Simulation summary

ZrPtSi [Pnma]
functional: LAK
remark: doubtful: it includes the strain energy of another functional's geometry
energy of formation: -1.19 eV per atom

Hf3W3Ge2Si [P-62m]
functional: rMS-RPBEl
energy of formation: -0.45 eV per atom

rhombohedral AgGeP [R3m]
functional: r²SCAN
energy of formation: 0.00 eV per atom

Hg4SeTe3 [Pmm2]
functional: GGA-PBEsol
energy of formation: -0.16 eV per atom

monoclinic Sn3GaIn2Zn2Sr2 [C2]
functional: HSE
energy of formation: -0.33 eV per atom

nitratine (sodium nitrate)
functional: PBEsol+D3(BJ)
energy of formation: -1.17 eV per atom
measured: formation enthalpy -467.9 kJ/mol (298 K)

Zn2Sn2GeO8 [C2]
functional: r²SCAN+D3(BJ)-ATM
remark: doubtful: it includes the strain energy of another functional's geometry
energy of formation: -1.72 eV per atom

orthorhombic ZnCd3TeS3 [Pmm2]
functional: r²SCAN
energy of formation: -0.76 eV per atom

cubic tin diselenide (SnSe2) [Fd-3m]
functional: DFT-LDA
energy of formation: -0.35 eV per atom
measured: SnSe2 (P-3m1): formation enthalpy -120 kJ/mol (298 K, thermochemical tables)

BaSrCdP2 [Cmc21]
functional: GGA-PBEsol
energy of formation: -0.96 eV per atom

orthorhombic strontium plumbate
functional: DFT-LDA
remark: doubtful: it includes the strain energy of another functional's geometry
energy of formation: -2.14 eV per atom
measured: formation enthalpy -949.4 kJ/mol (powder, 298.15 K, isoperibol solution calorimetry in 6M HCl)

trigonal TaHfTiSe6 [P3m1]
functional: vdW-DF3-opt2
energy of formation: -1.11 eV per atom

tetragonal Al3GaRh4 [P4/mmm]
functional: MS1
energy of formation: -1.11 eV per atom

triclinic Sn2WZrSe3S5 [P1]
functional: HSE
energy of formation: -0.65 eV per atom

LaCu2SiAs [I4mm]
functional: HSE
remark: doubtful: it includes the strain energy of another functional's geometry
energy of formation: -0.71 eV per atom

cubic KRbLiAs [F-43m]
functional: WC
energy of formation: -0.10 eV per atom